DFT results

Compound & Symmetry & Case & Functional & Remark & Result & expt. \\
\hline
SiGe7 & Pmm2, no. 25 & +2.25% shear strain between [100] and [010] & GFN1-xTB (tight binding) & - & lowest optical phonon frequency at Γ (imaginary shown as negative) 60.47 cm^-1 & - \\
Sn2ZrTiO6 & P4/mmm & - & HSE06 & - & calculated band gap Eg 2.19 eV & - \\
sphalerite (ZnS) & - & +0.5% biaxial strain in the (001) plane & Stillinger-Weber (force field) & - & lowest optical phonon frequency at Γ (imaginary shown as negative) 471.4 cm^-1 & - \\
Ru7Rh & Amm2, no. 38 & +1.2% shear strain between [001] and [100] & r2SCAN & - & density of electronic states g(E) within roughly 0.2 eV on either side of the Fermi level 0.824 states/eV per atom; E(ε) − E(0) 1.136 meV atom⁻¹; stress in shear 2.251 GPa & - \\
SnPb2Ge3 & I-4m2 & +1.5% biaxial strain in the (001) plane & PBE+D3(BJ) & - & density of electronic states g(E) within roughly 0.2 eV on either side of the Fermi level 0.167 states/eV per atom & - \\
In2ScAlN4 & Cm, no. 8 & -1% uniaxial strain along [100] & r2SCAN & - & conduction-band effective mass 0.21 mₑ & - \\
WCu & P4/nmm, no. 129 & - & PBE & - & E_form 0.34 eV atom⁻¹ & - \\
SnSSe & - & freestanding sheet & optB88-vdW & doubtful & ionization energy 6.89 eV & - \\
WAg & Pm-3m & at 2 GPa & r2SCAN & - & density of electronic states g(E) within roughly 0.2 eV on either side of the Fermi level 1.161 states/eV per atom; Fermi-surface average of vF 3.957 10⁵ m/s & - \\
InGaO3 II & - & - & PBE & - & atomic volume 12.0 Å^3/atom & volume = 11.42 Å³/atom (diffraction) \\
InAl4Sb5 & R3m, no. 160 & - & PBEsol & - & E_form -0.09 eV atom⁻¹ & - \\
rock-salt CsF & Fm-3m & - & r2SCAN & - & calculated minimum direct band gap 6.203 eV & - \\